PET-OMat-S+D3(BJ) (machine-learned potential) run on trigonal InGaP2 [P3m1, no. 156] finished: wavenumber of the lowest-lying optical phonon at the Brillouin zone centre (negative if imaginary) = 42.92 cm-1
LDA run on trigonal GaAlAsSb [P3m1, no. 156] finished: wavenumber of the lowest-lying optical phonon at the Brillouin zone centre (negative if imaginary) = 53.21 cm-1
LDA run on cubic ZrO2 [Fm-3m] finished: volume = 10.5 Å³ per atom; vs experimental value: volume 11.34 Å³/atom (diffraction)
GW (G0W0@PBE) run on rock-salt PbTe [Fm-3m] finished: theoretical electronic band gap = 0.95 eV; vs experimental value: band gap 0.29 eV (cubic, 300 K)
PBEsol run on 4H-SiC, ε_biax = +1% in the (10-10) plane finished: wavenumber of the lowest-lying optical phonon at the Brillouin zone centre (negative if imaginary) = 187.6 cm-1, average electronic part of the relative permittivity = 7.259; vs experimental value: unstrained SiC (4H, P63mc): electronic permittivity 6.78 (along c)
PBEsol run on zinc-blende SiGe [F-43m], +2.25% shear strain between [110] and [001] finished: theoretical electronic band gap = 0.34 eV; vs experimental value: Si0.5Ge0.5 (alloy, amorphous): optical gap 1.45 eV (film, hydrogenated a-Si,Ge:H, about 50 at.% Ge, glow discharge, Tauc plot)
WC run on rhombohedral Zn2ScAl3O8 [R-3m, no. 166] finished: harmonic mean of the directional hole effective masses = 1.348 m₀
PBEsol run on monoclinic TiTa2Nb3N6 [Cm, no. 8] finished: shortest Ta–neighbor distance in the first coordination shell = 2.079 Å, longest Ta bond length in the first coordination shell = 2.252 Å
PET-OMat-S (machine-learned potential) run on monoclinic Ru2CoNiSi8 [P2/m, no. 10] (remark: without LO-TO splitting) finished: highest-frequency Γ mode without LO–TO splitting = 355 cm-1
PBEsol run on hexagonal LuAlO3 [P6_3/mmc, no. 194] finished: volume = 11.3 Å³ per atom
PET-OMAD-S (machine-learned potential) run on nitratine (NaNO3) [R-3c, no. 167], ε_biax = +0.75% in the (0001) plane finished: ΔE vs. the undeformed cell = 0.276 meV/atom, mean in-plane stress σ_∥ (positive = tensile) = 0.464 GPa
PBE run on rhombohedral Sr2CaGa3Si3H3 [R3, no. 146] finished: m_e* = 0.26 m₀
PBEsol run on orthorhombic WMo2Si6 [C222, no. 21], uniaxially strained by -2% along [100] (remark: without LO-TO splitting) finished: highest-frequency Γ mode without LO–TO splitting = 425 cm-1
PBE run on tetragonal SnWO5 [I4mm, no. 107] (remark: doubtful) finished: harmonic mean of the directional hole effective masses = 1.560 m₀
PBEsol run on orthorhombic Ga3As2Sb [C222_1, no. 20] finished: total energy with respect to the I-4m2-ordered phase = -7.243 meV/atom
PBE+U run on double perovskite Ho2NiRuO6 finished: volume = 11.4 Å³ per atom
r²SCAN run on cubic SrNbO3 [Pm-3m, no. 221] (remark: without LO-TO splitting) finished: highest-frequency Γ mode without LO–TO splitting = 608 cm-1
PBE run on Ga7N4As3 [R3m] finished: density of states within about 0.4 eV of the Fermi energy = 0.131 states/eV per atom
LDA run on trigonal In2AlAs3 [P3m1, no. 156] finished: theoretical lowest direct bandgap = 0.210 eV
LAK run on trigonal Zr3WMo2N6 [P3m1, no. 156], at 20 GPa finished: density of states within about 0.4 eV of the Fermi energy = 0.394 states/eV per atom
GFN1-xTB (tight binding) run on Ga2PAs [Pmn21], on the lattice of In2PAs finished: Voigt–Reuss–Hill shear modulus = 25.20 GPa, Young's modulus (Voigt–Reuss–Hill average) = 57.99 GPa, Hill-averaged Poisson ratio = 0.151, polycrystalline longitudinal sound velocity = 4.049 km/s, isotropic aggregate V_S = 2.597 km/s, θ_D from elastic constants = 282.2 K
PBE run on γ-Fe2SiO4 [Fd-3m], +3% biaxial strain in the (001) plane, other dimensions held finished: density of states within about 0.4 eV of the Fermi energy = 0.463 states/eV per atom, spin polarisation in the vicinity of the Fermi level = -99.97 %, maximum local spin moment = 3.596 Bohr magnetons, mean in-plane stress σ_∥ (positive = tensile) = 10.70 GPa; vs experimental value: unstrained Fe2SiO4 (Pnma): ordered moment 4 μB (for Fe, 4.2 K, Fe II site)
rigid-ion Morse (force field) run on monoclinic Sn2GeSiO8 [Pm, no. 6] finished: total energy with respect to the P2/m-ordered phase = 10.00 meV/atom
PBE+U run on cubic GdAg3B [Pm-3m, no. 221] finished: theoretical electronic band gap = 0.00 eV
PBEsol run on SnPtS4, ultrathin sheet, in-plane ε_xx = ε_yy = +2.4% finished: average distance from each atom to its closest neighbor = 2.427 Å, thickness excluding van der Waals radii = 2.718 Å, shortest Pt–neighbor distance in the first coordination shell = 2.388 Å, longest Pt bond length in the first coordination shell = 2.403 Å
PBEsol run on ZnGeN2 [R3m] finished: ρ = 5.980 g/cc, average distance from each atom to its closest neighbor = 1.873 Å, unit cell dimension a = 3.183 Å, unit cell dimension c = 15.76 Å, mean first-shell distance at the Ge site = 1.780 Å
SevenNet-l3i5 (machine-learned potential) run on orthorhombic Pb2ScNbO6 [Pmm2, no. 25] finished: volume = 14.4 Å³ per atom
HSEsol run on cubic NaLi2Sb [Fm-3m, no. 225] finished: theoretical lowest direct bandgap = 2.382 eV
PBE+U run on KScZr2O6 [Pmm2] (remark: doubtful) finished: harmonic mean of the directional hole effective masses = 2.250 m₀
PBE run on wurtzite MgO [P63mc] finished: Voigt–Reuss–Hill shear modulus = 46.88 GPa, Young's modulus (Voigt–Reuss–Hill average) = 123.4 GPa, C11 = 187.1 GPa, C12 = 92.71 GPa, C13 = 86.39 GPa; vs experimental value: MgO (Fm-3m): shear modulus 129 GPa (isotropic-solid value), Young's modulus 332 GPa (298 K, Irtran 5)
SevenNet-l3i5 (machine-learned potential) run on monoclinic Ca2In2O5 [C2/c, no. 15] finished: ΔH_f = -2.04 eV/atom
PBE+U run on orthorhombic CaNiB3O7 [Cmme, no. 67] finished: maximum local spin moment = 1.320 Bohr magnetons